{"formula": "tetragonal NbNi2Cu", "sg": "#139", "xc": "HSE", "volume [A^3/atom]": 12}
{"formula": "monoclinic BaSrMo2O8", "sg": "#6", "case": "(100) in-plane biaxial strain of +1.6%", "xc": "GGA-PBEsol", "volume [A^3/atom]": 16}
{"formula": "Sc4IrAg3", "sg": "P4/mmm", "xc": "PET-OMat-S (machine-learned potential)", "volume [A^3/atom]": 19}
{"formula": "orthorhombic LaAuSe2", "sg": "#58", "xc": "PET-OMat-S (machine-learned potential)", "volume [A^3/atom]": 29}
{"formula": "rhombohedral CdAt2", "sg": "#166", "case": "under 1 GPa", "xc": "HSE06+D3", "volume [A^3/atom]": 37}
{"formula": "cubic cadmium(II) selenide", "sg": "#225", "case": "(110) in-plane biaxial strain of -1.2%", "xc": "GGA-PBEsol", "volume [A^3/atom]": 22, "lab value": "unstrained CdSe (P63mc): volume 28.05 Å³/atom (diffraction)"}
{"formula": "TaTiSi", "sg": "Cmcm", "xc": "r²SCAN+rVV10", "volume [A^3/atom]": 16}
{"formula": "rhombohedral Hg2Zn3Se4Te", "sg": "#160", "case": "under 6 GPa", "xc": "MACE-MPA-0 (machine-learned potential)", "volume [A^3/atom]": 25}
{"formula": "hexagonal CsBeSb", "sg": "#187", "xc": "GGA-PBEsol", "volume [A^3/atom]": 31}
{"formula": "tetragonal Hf2MoNi", "sg": "#123", "xc": "DFT-LDA", "volume [A^3/atom]": 16}
{"formula": "tetragonal V2Pd", "sg": "#129", "xc": "HSE", "volume [A^3/atom]": 14}
{"formula": "rhombohedral KNaBa2Br6", "sg": "#146", "case": "(0001) in-plane biaxial strain of +0.75%", "xc": "GGA-PBEsol", "volume [A^3/atom]": 38}